We ran PBEsol on Zn4SnSiO8 (I-4) and found that its lowest q = 0 optical phonon frequency ν_opt (minus sign if imaginary) is 78.28 cm^-1.
When Sc2In2AlN5 (Imm2) is calculated with PBEsol (remark: doubtful), the hole conductivity effective mass (directional harmonic mean) is 0.559 m_0.
When HfCo4Al8 (I4/mmm) (+1.5% biaxial strain in the (110) plane) is calculated with PBEsol, the strain component in the direction normal to (110) is -0.883 %.
We ran PBE+D3(BJ) on WNbS3Te (P3m1) (+2.4% biaxial strain in the (0001) plane) and found that its average volume per atom is 19.8 Å^3/atom.
We ran r2SCAN on Na2LiVO3 (Pnnm) and found that its maximum site-projected spin moment is 1.660 μB.
We ran rev-vdW-DF2 on W2SSe3 (P3m1) (remark: doubtful: it includes the strain energy of another functional's geometry) and found that its formation enthalpy is -0.64 eV/atom.
We ran LDA on gamma-Ni2SiO4 (spins alternating (001) planes) and found that its maximum site-projected spin moment is 1.541 μB. Measurements on Ni2SiO4 (Pnma) find an ordered moment of 2.08 μB (for Ni, the larger of two sites' moments, at 2 K, by neutron diffraction, on a powder).
We ran r2SCAN+D4 on CdSe (P6_3mc) and found that its average volume per atom is 28.5 Å^3/atom.
We ran PBEsol on InP (I4/mcm) and found that its average DOS within approximately ±0.2 eV of the Fermi level is 0.547 states/eV per atom.
When CdSn2ZnO4 (Pmm2) (at 9 GPa) is calculated with r2SCAN+D3(BJ), the longest Sn bond length in the first coordination shell is 2.153 angstrom and the ΔV/V is -17.02 %.
When Mg2ZnO3 (P-3m1) (+2% biaxial strain in the (0001) plane) is calculated with GW (G0W0 from PBE), the theoretical min. direct gap is 5.399 eV.
We ran optB88-vdW on high-temperature clinoenstatite (MgSiO3) (C2/c) and found that its average electron effective mass is 0.43 m_0.
When cubic ScPb2TaO6 is calculated with PBEsol0, the theoretical min. direct gap is 4.693 eV.
When WSeTe (P3m1) (-1.2% biaxial strain in the (0001) plane) is calculated with rev-vdW-DF2, the average volume per atom is 22.7 Å^3/atom.
We ran MACE-MPA-0 (machine-learned potential) on NbZrTa2Si8 (Amm2) and found that its G_Hill is 98.51 GPa, its VRH-averaged elastic modulus E is 248.2 GPa, its polycrystalline Poisson's ratio ν (Hill average) is 0.260, its aggregate compressional wave velocity V_P is 6.581 km/s, its v_t (polycrystal) is 3.748 km/s and its Debye temperature (elastic) is 500.6 K.
We ran PET-OMat-S (machine-learned potential) on Na4FeO3 (Cc) (+1% uniaxial strain along [001]) and found that its average volume per atom is 15.6 Å^3/atom. As measured, unstrained Na4FeO3 (Cc) has a volume of 14.99 Å³/atom (diffraction).
When Zn2ScAl3O8 (R-3m) is calculated with HSE06, the theoretical band gap is 5.44 eV.
We ran PBEsol on YCo4Al8 (I4/mmm) (remark: doubtful) and found that its average DOS within approximately ±0.4 eV of the Fermi level is 0.678 states/eV per atom.
We ran HSE06 on a 2D form of FeTe (remark: doubtful: this k-mesh is coarse for a metal) and found that its E_vac − E_F is 4.89 eV.
When zincblende GaN (on the lattice of AlN) is calculated with PBE+D3 (remark: without LO-TO splitting), the highest optical phonon frequency at Γ is 608 cm^-1. Measurements on unstrained GaN (F-43m) find a highest zone-centre phonon of 552 cm⁻¹.
We ran PBE on RuPb2TaO6 (Fm-3m) and found that its average volume per atom is 13.1 Å^3/atom.
We ran PBEsol on BaSb2 (P21/m) (-2.4% uniaxial strain along [001]) and found that its lattice constant a is 5.244 angstrom, its unit-cell parameter b is 4.408 angstrom, its cell parameter along the c axis is 8.931 angstrom, its density is 6.256 g/cm3, its mean NN distance is 3.109 angstrom and its shortest Sb–neighbor distance in the first coordination shell is 2.897 angstrom.
We ran revPBE on Cd4Zn2S5Te (P3m1) and found that its theoretical band gap is 0.44 eV.
We ran MACE-MPA-0 (machine-learned potential) on Ag2InAlSe4 (Fmm2) and found that its average volume per atom is 27.1 Å^3/atom.